DFT results

| formula | space group | system | method | remark | result | experimental value |
|---|---|---|---|---|---|---|
| Zn<sub>7</sub>CdS<sub>5</sub>Se<sub>3</sub> | P3m1 | - | HLE16 | - | hole mass (harmonic mean over directions) 0.661 m_e | - |
| dimolybdenum carbide (Mo<sub>2</sub>C) | Pbcn | +1% biaxial strain in the (100) plane | HISS | - | density of states within about 0.4 eV of the Fermi level 0.391 states/eV per atom; energy relative to the unstrained cell 3.980 meV/atom; mean in-plane stress, positive in tension 5.333 GPa | - |
| CrLi<sub>3</sub>O<sub>3</sub>H<sub>3</sub> | R3 | - | LDA+U | doubtful | mean electron mass 4.35 electron masses | - |
| LiF<sub>5</sub> | I4<sub>1</sub>/amd | - | DFT-HSE06 | - | theoretical smallest direct gap 1.900 eV | - |
| C8H7BrSe2 | P-1 | - | DD-r2SCANH | - | theoretical band gap 2.68 eV | - |
| TaLaBa<sub>2</sub>O<sub>6</sub> | R-3 | - | G0W0+BSE | doubtful | binding energy of the lowest direct exciton 0.670 eV; energy of the lowest bright exciton 4.683 eV; refractive index at 589 nm with excitons 2.207 | - |
| MgCdZn2Se4 | I-42m | - | DFT-PBEsol | - | bulk modulus 57 GPa | - |
| lithium stannate (Li<sub>2</sub>SnO<sub>3</sub>) | Cmc2<sub>1</sub> | - | DFT-PBEsol | - | lowest optical phonon at the zone centre (negative if imaginary) 97.39 cm⁻¹; mean electronic relative permittivity 3.609; long-wavelength refractive index (mean over directions) 1.900 | - |
| AlGa<sub>4</sub>BAs<sub>4</sub>Sb<sub>2</sub> | Cm | - | DFT-PBEsol | - | mean electron mass 0.05 electron masses | - |
| silicon carbide (SiC) | P3m1 | +1% uniaxial strain along [1-100] | GFN1-xTB (tight binding) | - | mean electron mass 0.61 electron masses | unstrained SiC (alpha, wurtzite, P63mc): electron mass = 0.6 m_e (300 K) |
| BF2 | P21/c | at 2 GPa | r2SCAN+D3(BJ) | - | volume 11.2 Å³ per atom | BF2 (P21/c) at ambient pressure: volume = 14.07 Å³/atom (diffraction) |
| Cu<sub>4</sub>FeV | Cmmm | - | DFT-PBEsol | doubtful | bulk modulus 167 GPa | - |